Experiment gives TaS2 (Fmm2) at ambient pressure a volume of 35.06 Å³/atom (diffraction). PBE+D3(BJ) gives 1T-tantalum disulphide (P-3m1, no. 164) (pressurized to 4 GPa) a volume of 17.3 Å³ per atom. MACE-MPA-0 (machine-learned potential) gives sodium lithium bismuth oxide (NaLiBi2O6) (R3, no. 146) a shear modulus (Hill average) of 20.82 GPa, a Young's modulus (Hill average) of 54.03 GPa, an elastic constant C11 of 146.5 GPa, an elastic constant C12 of 67.64 GPa, an elastic constant C13 of 12.44 GPa and an elastic constant C33 of 36.73 GPa. MACE-MPA-0 (machine-learned potential) predicts that CuAl2 (I4/mmm) has an elastic constant C11 of 123.0 GPa, an elastic constant C12 of 87.73 GPa, an elastic constant C13 of 66.61 GPa, an elastic constant C33 of 144.0 GPa and an elastic constant C44 of -2.44 GPa. DFT (LDA) gives In4NAsSb2 (R3m, no. 160) a density of states within about 0.2 eV of the Fermi level of 0.217 states/eV per atom. GFN1-xTB (tight binding) gives titanium vanadium tungsten nitride (TiV2WN4) (Pmm2, no. 25) (ε_biax = -1.6% in the (001) plane) an energy relative to the unstrained cell of 8.357 meV/atom and a mean in-plane stress, positive in tension of -11.04 GPa. PET-MAD-S 1.6 (machine-learned potential) gives hafnium zirconium titanium oxide (HfZrTi2O8) (C222, no. 21) a volume of 12.8 Å³ per atom. Measurements on ZrSiO4 (I41/amd) find a volume of 10.94 Å³/atom (diffraction). MACE-MPA-0 (machine-learned potential) gives ZrSiO4 (zirconium(IV) silicate) (Cm, no. 8) a volume of 24.1 Å³ per atom. DFT-PBE gives D019 V3Sn (P6_3/mmc, no. 194) a density of states within about 0.2 eV of the Fermi level of 1.335 states/eV per atom. DFT (LDA) gives cobalt nickel silicide (Co3Ni2Si10) (C2/m, no. 12) a volume of 12.4 Å³ per atom. PBE+U predicts that thallium iron vanadium fluoride (TlFeVF6) (Imma, no. 74) has a net moment of 0.00 μB per atom. PET-MAD-S 1.6+D3(BJ) (machine-learned potential) gives ordered In0.25Ga0.75S (P3m1, no. 156) a shear modulus (Hill average) of 21.42 GPa, a Young's modulus (Hill average) of 54.01 GPa, an elastic constant C11 of 108.5 GPa, an elastic constant C12 of 35.67 GPa, an elastic constant C13 of 12.81 GPa and an elastic constant C33 of 43.01 GPa. GLLB-SC predicts that copper indium gallium oxide (Cu2InGaO4) (Pnnm, no. 58) (ε_biax = +2% in the (100) plane) has a mean electron mass of 0.39 electron masses. DFT-r2SCAN gives hcp Pd (P63/mmc) a mean Fermi velocity of 2.584 10⁵ m/s. DFT-r2SCAN predicts that Ga3Te2S (P-3m1, no. 164) (P3m1 site ordering, fraction of unlike pairs = 17%) has a volume of 22.8 Å³ per atom. DFT-PBE predicts that a two-dimensional crystal of ZrSSe has a computed band gap of 0.56 eV. DFT-PBE gives barium strontium zirconium oxide (BaSrZr2O6) (Pmm2, no. 25) a lowest optical phonon at the zone centre (negative if imaginary) of 38.14 cm⁻¹.